Simulation summary

Crystal, Space group, Case, experiment, Method, Calculated minimum vertical band gap [eV]
(11-20)-oriented MgZnTe₂ surface, R3m, 8.8 Å thick film, -, HSE06@PBE, 2.908
Ga₂TeSe, P-3m1, "isolated sheet, 4-layer stack", "GaTe0.5Se0.5 (alloy, monoclinic, C2/m): band gap 1.8 eV (nanostructure, photoluminescence)", PBE+D3(BJ), 0.766